Computed values

C6 Hf1 Nb1 Ta3 Zr1 (Cm, No. 8), +2.25% uniaxial strain along [001] by DFT-LDA => calculated bandgap energy 0.00 eV
orthorhombic NiGe (Pnma, No. 62) by DFT-LDA => N(E) within ~0.2 eV of EF 0.292 states/eV per atom
Mo2 Nb1 Ta1 (Fm-3m, No. 225) by rSCAN => N(E) within ~0.2 eV of EF 0.564 states/eV per atom, average Fermi velocity 8.277 10⁵ m/s
Mo1 S2 Se2 W1 (P3m1, No. 156), +2.4% biaxial strain in the (0001) plane, other dimensions held by GFN1-xTB (tight binding) => calculated bandgap energy 0.60 eV [lab value: Mo1 S2 Se2 W1 (alloy, P63/mmc): optical gap 1.74 eV (nanostructure, UV-Vis absorbance)]